(11-20)-oriented ScAlO3 surface (space group R3c), thickness t = 10.1 Å; PBEsol; IP: 6.68 eV
AlB2N3 (space group Cm); PBE; length of lattice vector a: 13.08 Å; b-axis lattice constant: 2.695 Å; unit cell dimension c: 7.430 Å; theoretical density: 2.671 g cm⁻³; avg. NN distance rNN: 1.544 Å; lattice angle β of the conventional cell: 120.6 degrees
alpha-CsCl (space group Pm-3m); PBE; calculated Eg: 5.37 eV [observed: band gap 8.3 eV]
Ge5SiAsP5 (space group Cm); LDA (remark: doubtful); electron effective mass m*: 0.33 m0
GaAs, (110)-oriented slab, ~10 Å thick, outermost As replaced by Sb; HSE06@PBE; IP: 4.79 eV
CdHg5S6 (space group P31m); rev-vdW-DF2; volume: 26.7 Å^3/atom
SiGe (space group R-3m), (11-20) surface, 9.9 Å film, hydrogen-capped; HSE06; calculated lowest direct bandgap: 1.621 eV
TiSi (space group Cmmm), (010) surface, 8.4 Å film; PBE; avg. NN distance rNN: 2.642 Å; film thickness (nucleus to nucleus): 6.279 Å; shortest interatomic distance: 2.641 Å
Ti3Co2NiSi3 (space group Amm2); PET-OMat-S (machine-learned potential); volume: 13.0 Å^3/atom
Ga2NP (space group P3m1), (11-20) surface, 3.6 Å film; PBE; avg. NN distance rNN: 1.960 Å; film thickness (nucleus to nucleus): 2.736 Å; shortest interatomic distance: 1.843 Å
Ti4C3N (space group Pm-3m); PET-OMAD-S (machine-learned potential); bulk elastic modulus: 262 GPa
(100)-oriented Li2FeNiO4 surface (space group I-4m2), thickness t = 3.9 Å; LDA; avg. NN distance rNN: 1.859 Å; film thickness (nucleus to nucleus): 2.348 Å; shortest interatomic distance: 1.760 Å